First-principles data

## L21 FeCo<sub>2</sub>Si
optB88-vdW results
magnetic moment: 1.35 μB/atom
experiment: saturation moment per atom 1.45 μB (polycrystal, 4.2 K, SQUID magnetometry)

## gamma′-AlNi<sub>3</sub> in Pm-3m, #221
PBEsol results
magnetic moment: 0.17 μB/atom
experiment: net moment 0.0563 μB/atom (at a low temperature)

## orthorhombic FeLuO<sub>3</sub>
BEEF-vdW results
remark: in its own antiferromagnetic order
magnetic moment: 0.00 μB/atom
experiment: saturation moment per atom 0.0108 μB (orthoferrite, in a saturating field, weak ferromagnetic moment of canted antiferromagnet)

## MnSO4 in Cmcm
PBE+U results
remark: in its own antiferromagnetic order
magnetic moment: 0.00 μB/atom

## orthorhombic Rh<sub>2</sub>Si in Pnma, #62
HSE06+D3 results
magnetic moment: 0.11 μB/atom

## tetragonal Ru<sub>2</sub>USi<sub>2</sub> in I4/mmm, #139
optB86b-vdW results
remark: in its own antiferromagnetic order
magnetic moment: 0.00 μB/atom

## B2 LuIr in Pm-3m
r2SCAN+D3 results
magnetic moment: 0.00 μB/atom

## half-Heusler TiCoSb in F-43m
HSE06+D3 results
magnetic moment: 0.00 μB/atom

## pyrite-type NiSe<sub>2</sub>
vdW-DF3-opt2 results
magnetic moment: 0.00 μB/atom

## Ba2CuTeO6 in C2/m
r2SCAN+D3 results
remark: in its own antiferromagnetic order
magnetic moment: 0.00 μB/atom

## CdCl2-type MnCl<sub>2</sub>
vdW-DF2 results
remark: in its own antiferromagnetic order
magnetic moment: 0.00 μB/atom

## double perovskite FeNaCs<sub>2</sub>Cl<sub>6</sub>
vdW-DF3-opt2 results
remark: in its own antiferromagnetic order
magnetic moment: 0.00 μB/atom